DFT results

[r2SCAN+U] BaSrMnWO6 [F-43m], (111) surface, ending in half a plane of Mn over SrO3, from the bulk band edges: VBM depth below vacuum = 3.53 eV
[r²SCAN] CaIrZn2 [Cmcm], (100) surface, outermost layer CaIrZn2, subsurface CaIrZn2: scalar surface stress ½ Tr f (positive if tensile) = 1.3 N/m
[r2SCAN with HSE06 band edges] La2O2Se [P-3m1], nitrogen dopant on an oxygen site: zero-phonon energy for electron capture at a centre of charge 0 = 2.56 eV, relaxation energy E_rel (electron capture, initial charge 0) = 0.60 eV, avg. phonon energy (e⁻ capture at q = 0) = 34 meV, lower bound to the Huang-Rhys S factor for electron capture at a centre in charge state 0 = 17.4, classical NMP barrier (e⁻ capture, initial charge state 0) = 1.62 eV, peak emission energy Eem for electron capture at charge 0 (if radiative) = 1.96 eV
[r²SCAN] Y5Sn3 [P6_3/mcm], (10-10) surface, outermost layer Sn, subsurface Y: work function = 4.44 eV
[r2SCAN+rVV10] Cs3NaPt2(CN)8·3H2O [C2/c], (010) surface, outermost layer Pt2C8N6, subsurface 2 N: surface energy = 0.26 J m⁻²
[HSE06] A-type La2O3, lanthanum–oxygen divacancy (remark: the host may rearrange around v_La–v_O(0)): metastable acceptor ionization energy (0/-) = 0.77 eV, metastable acceptor level (0/-) below Ec = 4.54 eV
[HSE06] CdSb2 [I4_122], (100) surface, outermost layer 2 Sb, subsurface Sb, from the bulk band edges: VBM depth below vacuum = 5.14 eV
[r²SCAN] kesterite Cu2ZnSnS4, (110) surface, outermost layer S, subsurface CuZn, from the bulk band edges: E_vac − E_CBM = 5.21 eV
[HSE06] wurtzite GaN [P63mc], As on N's site next to a vacancy of N: binding energy for As(N)^0 + V(N)^3+ → (As(N)-V(N))^3+ (energy cost of separating the pair) = 0.46 eV, binding energy for As(N)^0 + V(N)^+ → (As(N)-V(N))^+ (energy cost of separating the pair) = 0.39 eV, binding energy for As(N)^0 + V(N)^0 → (As(N)-V(N))^0 (energy cost of separating the pair) = 0.82 eV, binding energy for As(N)^0 + V(N)^- → (As(N)-V(N))^- (energy cost of separating the pair) = 1.23 eV
[r²SCAN] rhombohedral LaAlO3 [R-3c]: volume = 10.9 Å³/atom; vs lab value: volume 11.05 Å³/atom (diffraction)
[r²SCAN] CaMn2Bi2 [P21/m], (001) surface, ending in Bi over Mn: work function = 4.05 eV
[r²SCAN] ZnO, gallium dopant on a zinc site paired with an oxygen-site vacancy: transition level (3+/+) above Ev = 0.32 eV